DFT results

Q: What does DFT-PBE give for CdI2-type palladium ditelluride (biaxially strained by -3% in the (0001) plane)?
A: The density of states within about 0.2 eV of the Fermi energy is 0.529 states/eV per atom, the E_strained − E_unstrained is 16.11 meV per atom and the mean in-plane stress (negative in compression) is -3.369 GPa.

Q: What does BLYP give for rutile VO2 (space group P42/mnm)?
A: The density of states within about 0.2 eV of the Fermi energy is 0.502 states/eV per atom, the spin polarization near the Fermi level is 89.94 % and the largest atomic spin magnetic moment is 0.821 Bohr magnetons.

Q: What does DFT-PBEsol give for CaRuO2S (space group P4/mmm)?
A: The density of states within about 0.2 eV of the Fermi energy is 0.528 states/eV per atom and the spin polarization near the Fermi level is 14.79 %.

Task: estimate the LAK result for CoNiSi2 (space group Pmn21) (on the lattice of PtNiSi2).
Answer: density of states within about 0.2 eV of the Fermi energy 0.264 states/eV per atom

Task: estimate the DFT-PBE result for monoclinic cobalt monogermanide (space group C2/m, no. 12) ([010], [100] shear strain component = +1.5%).
Answer: density of states within about 0.2 eV of the Fermi energy 0.576 states/eV per atom, E_strained − E_unstrained 0.919 meV per atom and shearing stress (τ) 1.464 GPa

Task: estimate the rSCAN result for tetragonal TiNbSr2O6 (space group P4/mmm, no. 123).
Answer: density of states within about 0.2 eV of the Fermi energy 0.198 states/eV per atom

Q: What does MS2 give for trigonal Ge2V3C3Sn2 (space group P3m1, no. 156) (lattice parameters set to Ge2Si3C3Sn2 values)?
A: The density of states within about 0.2 eV of the Fermi energy is 0.444 states/eV per atom, the spin polarization near the Fermi level is 33.03 % and the largest atomic spin magnetic moment is 1.237 Bohr magnetons.

In experiments on ZnAg (Pm-3m), the C11 is 101.9 GPa (ultrasonic pulse-echo data of Matsuo 1980) and the C44 is 54.8 GPa (ultrasonic pulse-echo data of Matsuo 1980).
Q: What does DFT (LDA) give for β′-ZnAg?
A: The density of states within about 0.2 eV of the Fermi energy is 0.235 states/eV per atom, the modulus of rigidity (Hill average) is 30.06 GPa, the isotropic Young's modulus in the Voigt–Reuss–Hill (VRH) scheme is 83.84 GPa, the c11 is 141.3 GPa, the c12 is 128.4 GPa and the c44 is 72.28 GPa.

Q: What does DFT-PBE give for tetragonal AlCoAg (space group I4mm, no. 107) (biaxially strained by +1.5% in the (001) plane)?
A: The density of states within about 0.2 eV of the Fermi energy is 0.477 states/eV per atom.

Q: What does DFT (LDA) give for cubic AlInPt (space group F-43m, no. 216) (biaxially strained by +1.2% in the (001) plane)?
A: The density of states within about 0.2 eV of the Fermi energy is 0.377 states/eV per atom, the mean carrier speed at the Fermi energy is 10.91 10⁵ m/s, the E_strained − E_unstrained is 2.615 meV per atom and the mean in-plane stress (negative in compression) is 1.728 GPa.

Q: What does DFT-r2SCAN give for rhombohedral Al2Cd4AgIr (space group R3m, no. 160) (lattice parameters set to IrAgCd4In2 values)?
A: The density of states within about 0.2 eV of the Fermi energy is 0.318 states/eV per atom.

Q: What does LAK give for cubic GaNiPdCu (space group F-43m, no. 216)?
A: The density of states within about 0.2 eV of the Fermi energy is 0.523 states/eV per atom and the mean carrier speed at the Fermi energy is 5.705 10⁵ m/s.

Task: estimate the DFT-PBEsol result for CrMnTe2 (space group P-3m1) (on the lattice of CrFeTe2) (remark: doubtful).
Answer: density of states within about 0.2 eV of the Fermi energy 1.263 states/eV per atom

Q: What does PBE+D3(BJ) give for TaO2 (space group P63/mmc)?
A: The density of states within about 0.2 eV of the Fermi energy is 0.904 states/eV per atom.

Q: What does PBE+D3(BJ) give for trigonal NbTaSSe3 (space group P3m1, no. 156)?
A: The density of states within about 0.2 eV of the Fermi energy is 0.852 states/eV per atom.

Task: estimate the BLYP result for trigonal NiPtGe (space group P3m1, no. 156).
Answer: density of states within about 0.2 eV of the Fermi energy 0.472 states/eV per atom